Computed values

Crystal, Symmetry, Case, Theory, Remark, Result, experiment
Bi3SeS3, P21/m, "(010) surface, 7.7 Å film", DFT (PBEsol), -, computed E_gap 0.5 eV, -
TiCl3, "C2/c, #15", "2D sheet, 1 layer", HSE12s, -, maximum spin magnetic moment on a single atom 0.887 Bohr magnetons, -
Y2RuAgC, "P4/mmm, #123", "Pt_{Ag} defect, 1 in 6", optB88-vdW, -, density of electronic states g(E) within roughly 0.4 eV on either side of the Fermi level 0.485 states/eV per atom, -
La2ScInO6, "P21/c, #14", "Zr_{In} defect, 1 in 4", MACE-MPA-0 (machine-learned potential), -, substitution energy E_sub -4.8 eV, -
Cd2SSe (110), "I-42d, #122", 6.3 Å film, DFT (r2SCAN), -, surface energy γ 0.4 J/m2, -
Ba2Mg4Sn3Ge, "C222, #21", "Cd_{Mg} defect (site 3 of 3), 1 in 12", hybrid DFT (HSE06), -, density of electronic states g(E) within roughly 0.4 eV on either side of the Fermi level 0.219 states/eV per atom, -
V2TaMoS8, "P-6m2, #187", "Cl_{S} defect (site 4 of 4), 1 in 24", r2SCAN+D3(BJ), -, density of electronic states g(E) within roughly 0.4 eV on either side of the Fermi level 0.287 states/eV per atom; spin polarisation near the Fermi level -35.03 %; total magnetization of the cell 6.487 Bohr magnetons; maximum spin magnetic moment on a single atom 0.979 Bohr magnetons, -
AgFeO2, C2/c, -, hybrid DFT (HSE06), doubtful, computed E_gap 1.6 eV, "AgFeO2 (3-layer polytype, R-3m): optical gap 1.82 eV (powder, diffuse reflectance)"
MgScSe2, R3m, "P substituting for Se (site 1 of 2), 1 in 14", DFT (LDA), -, density of electronic states g(E) within roughly 0.4 eV on either side of the Fermi level 0.512 states/eV per atom, -
WRh3, "P63/mmc, #194", "Ga_{W} defect, 16.7% Ga", hybrid DFT (HSE06), -, density of electronic states g(E) within roughly 0.4 eV on either side of the Fermi level 0.506 states/eV per atom, -
zircon GdVO4, -, "Hf_{Gd} defect, 1 in 6", DFT (r2SCAN), -, substitution energy E_sub 1.6 eV, -
Ba3Ga2Al3, "P63/mmc, #194", "La_{Ba} defect (14-fold site), 1 in 12", DFT (r2SCAN), -, density of electronic states g(E) within roughly 0.4 eV on either side of the Fermi level 0.396 states/eV per atom, -